Compound; Space group; System; Theory; Remark; Result; measured
HfVGa; No. 129; (1 0 0) facet, 3.7 Å film; r2SCAN; -; density of electronic states g(E) within roughly 0.2 eV on either side of the Fermi level 1.231 states/eV per atom; -
BaMg2AuZn; No. 107; (1 0 0) facet, 4.5 Å film; r2SCAN; -; density of electronic states g(E) within roughly 0.2 eV on either side of the Fermi level 0.631 states/eV per atom; -
LiRuO3; No. 62; (0 0 1) facet, 10.0 Å film; r2SCAN+D3(BJ)-ATM; -; density of electronic states g(E) within roughly 0.2 eV on either side of the Fermi level 0.464 states/eV per atom; -
Sc5C; No. 166; (11-20) facet, 8.1 Å film; r2SCAN+D3(BJ); -; density of electronic states g(E) within roughly 0.2 eV on either side of the Fermi level 1.336 states/eV per atom; -
PtGaSi; No. 129; -; rev-vdW-DF2; -; density of electronic states g(E) within roughly 0.2 eV on either side of the Fermi level 0.336 states/eV per atom; -
NbTe2; P-6m2; sheet, 2 layers; v2-sregTM; -; density of electronic states g(E) within roughly 0.2 eV on either side of the Fermi level 0.984 states/eV per atom; -
kullerudite (NiSe2); -; (1 0 0) facet, 4.8 Å film; LDA; -; density of electronic states g(E) within roughly 0.2 eV on either side of the Fermi level 0.977 states/eV per atom; -
TaMo; No. 12; (1 0 0) facet, 11.9 Å film; r2SCAN; doubtful; density of electronic states g(E) within roughly 0.2 eV on either side of the Fermi level 0.698 states/eV per atom; -
ZrRuIn; -; (010) film, about 12 Å thick ({001} on the underlying tetragonal axes), with Cd for the outermost In; PBEsol; -; density of electronic states g(E) within roughly 0.2 eV on either side of the Fermi level 0.757 states/eV per atom; -
Ti2Cr; I4/mmm; -; TM; -; "density of electronic states g(E) within roughly 0.2 eV on either side of the Fermi level 1.679 states/eV per atom; average Fermi velocity 2.423 10⁵ m/s"; -
VNi2Ga; No. 123; (1 1 0) facet, 5.6 Å film; LDA; -; density of electronic states g(E) within roughly 0.2 eV on either side of the Fermi level 0.978 states/eV per atom; -
VMoP2; No. 164; -; MS1; -; "density of electronic states g(E) within roughly 0.2 eV on either side of the Fermi level 0.418 states/eV per atom; average Fermi velocity 4.136 10⁵ m/s"; -
MgInAl; No. 129; (1 0 0) facet, 7.7 Å film; r2SCAN; doubtful; density of electronic states g(E) within roughly 0.2 eV on either side of the Fermi level 0.488 states/eV per atom; -
Ba3Pd2Ge4; -; (110) slab, about 8 Å thick (on the ordered crystal's own axes), with Pt for the outermost Pd; rev-vdW-DF2; -; density of electronic states g(E) within roughly 0.2 eV on either side of the Fermi level 0.633 states/eV per atom; -
VMo; No. 129; -; r2SCAN+D3(BJ)+SOC; -; "density of electronic states g(E) within roughly 0.2 eV on either side of the Fermi level 0.754 states/eV per atom; average Fermi velocity 5.585 10⁵ m/s"; -
BaMg3La2; P4/mmm; -; HSE06; -; density of electronic states g(E) within roughly 0.2 eV on either side of the Fermi level 0.776 states/eV per atom; -
Y3GeTe2; No. 12; (0 1 0) facet, 19.0 Å film; r2SCAN; -; density of electronic states g(E) within roughly 0.2 eV on either side of the Fermi level 0.381 states/eV per atom; -
Hf2CoSn; No. 11; (0 1 0) facet, 7.2 Å film; HSE06; -; density of electronic states g(E) within roughly 0.2 eV on either side of the Fermi level 0.446 states/eV per atom; -
TaCo6Al5; No. 65; (0 1 0) facet, 6.1 Å film; HSE06; -; "density of electronic states g(E) within roughly 0.2 eV on either side of the Fermi level 0.268 states/eV per atom; electron spin polarization in an energy window around EF -22.03 %; maximum spin magnetic moment on a single atom 1.487 μ_B"; -
NbCu2; -; (110) slab, about 10 Å thick ({100} on the underlying cubic axes), with Ag for the outermost Cu; PBEsol; -; density of electronic states g(E) within roughly 0.2 eV on either side of the Fermi level 0.736 states/eV per atom; -
Mg2AuAg; -; (110) film, about 9 Å thick, with Cd for the outermost Ag; r2SCAN; doubtful; density of electronic states g(E) within roughly 0.2 eV on either side of the Fermi level 0.290 states/eV per atom; -
Ti6Ni2N; C2/m; (100) surface, 15.1 Å film; r2SCAN; -; density of electronic states g(E) within roughly 0.2 eV on either side of the Fermi level 1.030 states/eV per atom; -
NaNiO2; No. 14; -; PBEsol; -; "density of electronic states g(E) within roughly 0.2 eV on either side of the Fermi level 0.199 states/eV per atom; electron spin polarization in an energy window around EF 94.70 %; maximum spin magnetic moment on a single atom 0.721 μ_B"; NaNiO2 (monoclinic Jahn-Teller distorted layered structure, C2/m): ordered moment = 1 μB (powder, for Ni, neutron diffraction)
CaCu4Zn4; -; (101) slab, about 11 Å thick (on the ordered crystal's own axes); v2-sregTM; -; density of electronic states g(E) within roughly 0.2 eV on either side of the Fermi level 0.427 states/eV per atom; -
ordered Ta0.5Nb0.5W; No. 225; -; LDA; -; "density of electronic states g(E) within roughly 0.2 eV on either side of the Fermi level 0.659 states/eV per atom; average Fermi velocity 7.404 10⁵ m/s"; -
Au3Cu; No. 47; (1 1 0) facet, 8.1 Å film; MS-PBEl; -; density of electronic states g(E) within roughly 0.2 eV on either side of the Fermi level 0.363 states/eV per atom; -
Ti2Co6B; No. 225; (1 1 1) facet, 12.5 Å film; r2SCAN; doubtful; "density of electronic states g(E) within roughly 0.2 eV on either side of the Fermi level 0.446 states/eV per atom; electron spin polarization in an energy window around EF -55.44 %; maximum spin magnetic moment on a single atom 1.303 μ_B"; -
SrSc4Zn5; No. 123; (1 1 0) facet, 4.8 Å film; r2SCAN; -; density of electronic states g(E) within roughly 0.2 eV on either side of the Fermi level 1.113 states/eV per atom; -
BaCu2Al; -; (10-10) slab, about 7 Å thick (on the ordered crystal's own axes); r2SCAN; -; density of electronic states g(E) within roughly 0.2 eV on either side of the Fermi level 0.487 states/eV per atom; -
InBiS2; -; (100) slab, about 12 Å thick (on the ordered crystal's own axes), with Se for the outermost S; PBEsol; -; density of electronic states g(E) within roughly 0.2 eV on either side of the Fermi level 0.125 states/eV per atom; -
V4Al3; I4/mmm; (100) surface, 6.2 Å film; HISS; -; density of electronic states g(E) within roughly 0.2 eV on either side of the Fermi level 0.451 states/eV per atom; -
TaPtZn2; P4mm; (110) surface, 8.0 Å film; r2SCAN; -; density of electronic states g(E) within roughly 0.2 eV on either side of the Fermi level 0.496 states/eV per atom; -